## Sc2HfPt3 (Immm)
DFT-HSE06 results
atomic volume: 18.6 Å3/atom

## layered hexagonal MgMoN2, +2.4% biaxial strain in the (11-20) plane
PET-OMat-S (machine-learned potential) results
atomic volume: 10.2 Å3/atom
expt.: unstrained MgMoN2 (P63/mmc): volume = 9.68 Å³/atom (298 K, diffraction)

## geikielite (MgTiO3) (R-3), -4.5% uniaxial strain along [0001]
rigid-ion Morse (force field) results
atomic volume: 10.3 Å3/atom
expt.: unstrained MgTiO3 (R-3): volume = 10.26 Å³/atom (diffraction)

## tetragonal Bi2O2Se (#139), +3% biaxial strain in the (100) plane
WC results
atomic volume: 19.0 Å3/atom
expt.: unstrained Bi2O2Se (I4/mmm): volume = 18.49 Å³/atom (diffraction)

## tetragonal SrLa2O2F4 (#139)
PET-OMAD-S (machine-learned potential) results
atomic volume: 14.9 Å3/atom

## cubic TiRuRhGe (#216)
HSE12 results
atomic volume: 13.8 Å3/atom

## hexagonal TiSi2C3 (#186), +1% uniaxial strain along [0001]
SOGGA11 results
atomic volume: 11.3 Å3/atom

## monoclinic ZrMoSn2S8 (#12)
HSE12s+SOC results
atomic volume: 23.0 Å3/atom

## tetragonal ZnTl2SnAs4 (#121)
DFT-r2SCAN results
atomic volume: 27.9 Å3/atom

## rhombohedral SrBi2SnO6 (#146), at 4 GPa
MACE-MPA-0+D3(BJ) (machine-learned potential) results
atomic volume: 15.0 Å3/atom

## SrNiCuSi (P-6m2)
DFT-r2SCAN results
atomic volume: 18.9 Å3/atom

## orthorhombic Sb2Se3, -2% biaxial strain in the (010) plane
rVV10 results
atomic volume: 28.1 Å3/atom
expt.: unstrained Sb2Se3 (Pnma): volume = 27.09 Å³/atom (diffraction)

## rhombohedral CuGeAsTe (#160)
DFT-r2SCAN results
atomic volume: 24.6 Å3/atom

## Ga2TeSe (R3m), +3% biaxial strain in the (0001) plane
rev-vdW-DF2 results
atomic volume: 28.8 Å3/atom

## ScRuRhGa (F-43m)
MS0 results
atomic volume: 14.8 Å3/atom

## ScRhCu2 (I4/mmm)
PET-OMat-S (machine-learned potential) results
atomic volume: 14.3 Å3/atom